[PET-OMat-S (machine-learned potential)] ordered In0.5Ga0.5N in P3m1, trigonal: bulk elastic modulus = 136 GPa
[PET-OMat-S (machine-learned potential)] Ti2CoCuSn2 in P3m1: bulk elastic modulus = 105 GPa
[PET-OMat-S (machine-learned potential)] In6Ag3Cu2Co in P2/m, monoclinic: bulk elastic modulus = 69 GPa
[GGA-PBEsol] Sc4ZnCdO8 in F-43m, cubic: bulk elastic modulus = 157 GPa
[rigid-ion Morse (force field)] ordered Ge0.25Si0.75O2 in C2, monoclinic: bulk elastic modulus = 9 GPa
[GGA-PBE] cubic Laves phase yttrium dialuminide: bulk elastic modulus = 80 GPa [expt.: bulk modulus = 80 GPa]
[MACE-MPA-0 (machine-learned potential)] AgGaO2 in I-42d: bulk elastic modulus = 91 GPa [expt.: AgGaO2 (3-layer polytype, R-3m): bulk modulus = 169 GPa (powder, synchrotron XRD to 9.7 GPa)]
[MACE-MPA-0 (machine-learned potential)] Sn2ZnCdO6 in R3, rhombohedral: bulk elastic modulus = 129 GPa
[GGA-PBE] rock-salt gallium monoarsenide in Fm-3m, cubic: bulk elastic modulus = 71 GPa [expt.: GaAs (F-43m): bulk modulus = 75.3 GPa (293 K)]
[LDA] inverse perovskite AlSc3N: bulk elastic modulus = 125 GPa
[GGA-PBEsol] NbTaN in P4/nmm, tetragonal: bulk elastic modulus = 276 GPa
[EAM (force field)] CuNi4Co3 in P4mm, tetragonal: bulk elastic modulus = 170 GPa
[PBE+D3(BJ)] TlSbO2 in P4mm: bulk elastic modulus = 40 GPa
[MACE-MPA-0 (machine-learned potential)] Y2ZnO4 in R3m: bulk elastic modulus = 122 GPa
[r²SCAN] palladium: bulk elastic modulus = 185 GPa [expt.: bulk modulus = 176 GPa (cast)]
[optB88-vdW] ZnAgPt2 in Pmmm, orthorhombic: bulk elastic modulus = 159 GPa
[LDA] Ga2Se2Te in R-3m, rhombohedral: bulk elastic modulus = 43 GPa
[GFN1-xTB (tight binding)] SnSi5C6 in Cm, monoclinic: bulk elastic modulus = 195 GPa
[GGA-PBE] CuAu-ordered In0.5Ga0.5Sb in P-4m2, tetragonal: bulk elastic modulus = 40 GPa
[PET-OMat-S (machine-learned potential)] ordered Ta0.25Nb0.75 in Fm-3m, cubic: bulk elastic modulus = 172 GPa
[GGA-PBEsol] V3HfN4 in Pm-3m, cubic: bulk elastic modulus = 313 GPa
[GGA-PBEsol] rock-salt CdS in Fm-3m: bulk elastic modulus = 85 GPa [expt.: CdS (greenockite, P63mc): bulk modulus = 60.7 GPa (single crystal, 298 K, adiabatic, constant electric field)]
[GGA-PBEsol] gallium mononitride in Fm-3m, cubic, in the unit cell of AlN: bulk elastic modulus = 400 GPa [expt.: GaN (rock salt, Fm-3m): bulk modulus = 208 GPa (high-pressure phase, bulk sample, high-pressure X-ray diffraction)]
[GFN1-xTB (tight binding)] rock-salt indium mononitride: bulk elastic modulus = 123 GPa [expt.: bulk modulus = 163 GPa (rock-salt, high-pressure phase, zero-pressure value, energy-dispersive XRD)]
[MACE-MPA-0 (machine-learned potential)] Mn5S4Se in R3m: bulk elastic modulus = 31 GPa
[SevenNet-l3i5 (machine-learned potential)] AlGa4InSb6 in P3m1, trigonal: bulk elastic modulus = 33 GPa
[rVV10] hexagonal GeSb2Te4 in R-3m: bulk elastic modulus = 36 GPa
[SevenNet-0 (machine-learned potential)] LiMg2Cd3O8 in R3m: bulk elastic modulus = 80 GPa
[PET-OMAD-S (machine-learned potential)] dilithium oxide in Pn-3m, cubic (remark: doubtful: the cell is unstable against strain in DFT): bulk elastic modulus = 51 GPa [expt.: Li2O (anti-fluorite, Fm-3m): bulk modulus = 90 GPa]
[PET-OMat-S (machine-learned potential)] spinel trizirconium tetranitride: bulk elastic modulus = 194 GPa [expt.: Zr3N4 (cubic (c-Zr3N4), I-43d): bulk modulus = 219 GPa]
[MACE-MPA-0 (machine-learned potential)] tantalum monophosphide in Fm-3m, cubic: bulk elastic modulus = 208 GPa [expt.: TaP (I41md): bulk modulus = 225 GPa (synchrotron XRD in a diamond anvil cell)]
[rigid-ion Morse (force field)] hexagonal germanium(IV) oxide: bulk elastic modulus = 10 GPa [expt.: bulk modulus = 39.1 GPa (α-quartz)]